Calculated properties

Q: What does r2SCAN meta-GGA give for Ir2BC3 (No. 42) (remark: doubtful: the cell isn't fully relaxed)?
A: The lowest optical phonon at the zone centre (negative if imaginary) is -126.9 cm⁻¹.

Q: What does DFT (PBEsol) give for LaCdIn5 (No. 123)?
A: The theoretical band gap is 0.0 eV.

Task: estimate the MACE-MPA-0 (machine-learned potential) result for Pb3Si2C3 (No. 42) (remark: doubtful: it relaxed to a cell whose proportions differ from the given one's by over 8%).
Answer: formation energy 0.6 eV/atom

Q: What does DFT (PBEsol) give for TiMn2 (No. 227) (↑↑↓↓)?
A: The magnetic moment is 0.0 μB/atom.

Task: estimate the SevenNet-0 (machine-learned potential) result for NiAs-type CrS (No. 194) (using the TiS cell parameters).
Answer: shear modulus (Hill average) 16.05 GPa, Young's modulus (Hill average) 26.74 GPa, elastic constant C11 27.92 GPa, elastic constant C12 -22.79 GPa, elastic constant C13 1.88 GPa and elastic constant C33 79.44 GPa

Q: What does revTPSS give for CsRbPb2Br6 (P4/mmm) (+1.2% shear strain between [110] and [001])?
A: The theoretical smallest direct gap is 1.813 eV.

Task: estimate the TASK result for GeSe2 (No. 122).
Answer: hole mass (harmonic mean over directions) 0.644 m_e

Q: What does HSE06 hybrid DFT give for LiAgCuTaTe4 (P222)?
A: The theoretical smallest direct gap is 1.970 eV.

Task: estimate the PET-MAD-S 1.6+D3(BJ) (machine-learned potential) result for C6H8N2 (No. 14) (under an applied pressure of 4.5 GPa).
Answer: volume 7 Å³/atom
As measured, C6H8N2 (P21/c) at ambient pressure has a volume of 9.28 Å³/atom (183 K, diffraction).

Task: estimate the SCAN result for Ta2W3Ti2 (No. 166) (using the Ta2W3Mo2 cell parameters).
Answer: density of states within about 0.2 eV of the Fermi level 1.143 states/eV per atom

Task: estimate the r2SCAN meta-GGA result for AgTlO2 (R-3m) (+2.4% biaxial strain in the (11-20) plane).
Answer: volume 17 Å³/atom

Q: What does r2SCAN meta-GGA give for Mg2RuFeO6 (R3) (R3 order with 54% unlike pairs) (remark: doubtful)?
A: The largest spin moment on one atom is 4.125 μB.

Q: What does r2SCAN meta-GGA give for ZnCdNbN3 (No. 8)?
A: The onset of strong absorption (10 per μm) is 3.018 eV, the reflectance at 589 nm is 24.09 %, the refractive index at 589 nm is 2.928, the extinction coefficient at 589 nm is 0.000, the refractive index at 193 nm is 2.137 and the extinction coefficient at 193 nm is 1.811.

Task: estimate the HSE06+D3 result for HfZr2S5Te (No. 1).
Answer: longest distance from Hf to its first shell of neighbours 2.540 Å

Task: estimate the DFT (PBEsol) result for Sr3Ge2O7 (No. 139) (uniaxially strained by -1.5% along [110]).
Answer: volume 12 Å³/atom

Task: estimate the r2SCAN meta-GGA result for BaSrCo2Rh4In8 (No. 10).
Answer: volume 22 Å³/atom